Computed values

When the (11-20) surface plane of rhombohedral InGaSbAs (R3m) (6.5 Å film) is calculated with PBE+D3(BJ), the electron affinity is 4.5 eV. We ran PBE+D3(BJ) on the (010) surface plane of monoclinic CsGeBr2Cl (Cm) (8.0 Å film) and found that its electron affinity is 3.2 eV. We ran DFT (PBE) on an atomically thin sheet of MoS2 and found that its electron affinity is 4.1 eV. We ran r2SCAN meta-GGA on the (100) surface plane of lautite (CuAsS) (5.7 Å film) and found that its electron affinity is 4.2 eV. When the (11-20) surface plane of trigonal GaInAsBi (P3m1) (4.3 Å film) is calculated with DFT (PBEsol), the electron affinity is 3.4 eV. We ran r2SCAN meta-GGA on the (11-20) surface of CuPt-ordered GaAlAs2 (R3m) (4.0 Å film) and found that its electron affinity is 3.6 eV. We ran DFT (PBE) on the (010) surface of SnGeN2 (Ima2) (7.8 Å film) and found that its electron affinity is 3.5 eV. When the (111) surface plane of cubic Mg3P2 (Pn-3m) (13.8 Å film) is calculated with r2SCAN meta-GGA, the electron affinity is 2.6 eV. When the (11-20) surface of SbAs (R3m) (14.2 Å film) is calculated with r2SCAN meta-GGA, the electron affinity is 4.6 eV. When the (11-20) surface plane of rhombohedral Al2PSb (R3m) (8.3 Å film) is calculated with LAK, the electron affinity is 4.0 eV. We ran DFT (PBEsol) on the (10-10) surface plane of hexagonal CdS (P6_3/mmc) (6.6 Å film) and found that its electron affinity is 4.8 eV. In experiments on CdS (P63mc), the electron affinity is 4.8 eV (single crystal, photoemission). When the (110) surface plane of HP3-SiS2 (8.0 Å film) is calculated with HSE06@PBE, the electron affinity is 4.1 eV. When the (0001) surface plane of ilmenite-type ZnTiO3 (9.2 Å film) is calculated with HSEsol, the electron affinity is 2.6 eV. We ran rev-vdW-DF2 on a sheet of 2H-WS2 (P63/mmc) (3 layers) and found that its electron affinity is 4.2 eV. In experiments on WS2 (R3m), the electron affinity is 3.62 eV (film, 1 layer, inverse photoemission with UPS). We ran HSE06@PBE on the (001) surface plane of monoclinic GeSiO4 (P2_1/c) (7.0 Å film) and found that its electron affinity is 3.7 eV. We ran PBE+D3(BJ) on a sheet of Ga2TeSe (P3m1) (1 layer) (remark: doubtful) and found that its electron affinity is 3.8 eV.